Crystal & Space group & Functional & V/N [Å^3/atom] & observed \\
\hline
MnSi2B2O8 & Pnma & r2SCAN+U & 10 & - \\
monoclinic Nb2TiO4 & Cm, #8 & r2SCAN+U & 12 & - \\
tetragonal ZnSrO & P4/nmm, #129 & DFT (r2SCAN) & 16 & - \\
cubic AgCu & Pm-3m, #221 & DFT (r2SCAN) & 14 & - \\
monoclinic Ga2InHf & P2/m, #10 & DFT (r2SCAN) & 20 & - \\
tetragonal AlInLi2Te4 & I-4, #82 & r2SCAN+rVV10 & 31 & - \\
orthorhombic Fe2Ba2O5 & Ama2, #40 & DFT (r2SCAN) & 15 & - \\
rhombohedral Ga6Sr4O9Cl8 & R-3, #148 & r2SCANh & 18 & - \\
LaMnNi2 & Cmcm & DFT (r2SCAN) & 18 & - \\
B2 BePd & Pm-3m, #221 & DFT-PBEsol & 11 & volume 11.13 Å³/atom (diffraction) \\
tetragonal MgCu2GeTe4 & I-42m, #121 & r2SCAN+rVV10 & 28 & - \\
trigonal NbScO3 & P-3m1, #164 & DFT (r2SCAN) & 11 & - \\